Calculated properties

Y2ZrO5 (P21/c) was studied in DFT-r2SCAN, where its energy of formation equals -3.80 eV per atom.
Within GW (G₀W₀@r2SCAN), K2AuSb (Cmcm) (start: r²SCAN) is found to have a calculated band gap of 1.88 eV.
VFeP (Pnma) was studied in r2SCAN, from the Fermi surface, where its mean plasma frequency equals 0.72 eV.
Within DFT-r2SCAN, GeBr2 (P-3m1) is found to have an electronic permittivity of 5.61.
Within r2SCAN+rVV10, TaNbS2Cl2 (P3m1) (temperature: 300) is found to have a lattice thermal conductivity in r2SCAN with dispersion forces at 300 K in the best direction of 68.6 W/(m K), a ratio of the lattice thermal conductivity in r2SCAN with dispersion forces at 300 K in the best direction to that in the worst of 38.6, a mean lattice thermal conductivity with one isotope of each element at 300 K by the Boltzmann equation in r2SCAN of 47.56 W/(m K), a mean width of the phonons, as a share of their frequency, in r2SCAN with dispersion forces at 300 K of 0.3 %, a share of the heat-carrying phonons' scattering that is by four-phonon collisions at 300 K by the Boltzmann equation in r2SCAN of 3 % and a free path beyond which half of the heat is carried at 300 K by the Boltzmann equation in r2SCAN of 127.8 nm.
NaLuS2 (R-3m) was studied in DFT-r2SCAN, where its energy of formation equals -2.11 eV per atom.
Within DFT-r2SCAN, SrAuIn2 (Cmcm) is found to have a net moment of 0.00 μB per atom.
Within r2SCAN+rVV10, AgGaTeSe (I212121) is found to have a density of 5.86 g/cm³, an energy above competing phases of 15 meV/atom and a cohesive energy of 3.25 eV/atom.
Within DFT-r2SCAN, BaSrHf2O6 (Cmcm) is found to have a net moment of 0.00 μB per atom.
Within the RPA on the rivals' mixture (on r2SCAN's orbitals), Sn4P3S (Pm-3m) is found to have an energy above the rivals' mixture by the RPA of 45 meV per atom.
Within DFT-r2SCAN, NaAlSiO4 (I-4) is found to have a volume of 13.3 Å³ per atom. In the lab, NaAlSiO4 (P32) shows a volume of 13.44 Å³/atom (300 K, diffraction).
rhombohedral BS was studied in r2SCAN+rVV10, where its density equals 2.59 g/cm³, its energy above competing phases equals -47 meV/atom and its cohesive energy equals 5.18 eV/atom.